Computed values

| crystal | symmetry | case | theory | volume [Å³/atom] | experiment |
|---|---|---|---|---|---|
| VS$_{2}$ (vanadium disulfide) | P-3m1 | - | PBE+D3(BJ) | 16.0 | - |
| Ba$_{3}$AsSb | Pm-3m | - | PBEsol | 45.9 | - |
| zincblende cadmium selenide | F-43m | - | r²SCAN+D4 | 28.5 | CdSe (P63mc): volume 28.05 Å³/atom (diffraction) |
| Ag$_{2}$PbGeTe$_{4}$ | Ama2 | -2.4% (001) biaxial strain | TPSS | 30.5 | - |
| SnSi$_{3}$O$_{8}$ | C2/m | -2% (010) biaxial strain | r2SCAN | 8.5 | - |
| TiO$_{2}$ (titanium dioxide) | P3$_{2}$21 | +2.4% (0001) biaxial strain | r2SCAN | 20.0 | unstrained TiO2 (P42/mnm): volume 10.40 Å³/atom (diffraction) |
| cubic germanium selenide | - | pressurized to 2 GPa | r2SCAN | 21.5 | GeSe (Pnma) at ambient pressure: volume 22.57 Å³/atom (diffraction) |
| L12-ordered PtFe$_{3}$ | - | - | PBEsol | 12.4 | volume 12.97 Å³/atom (diffraction) |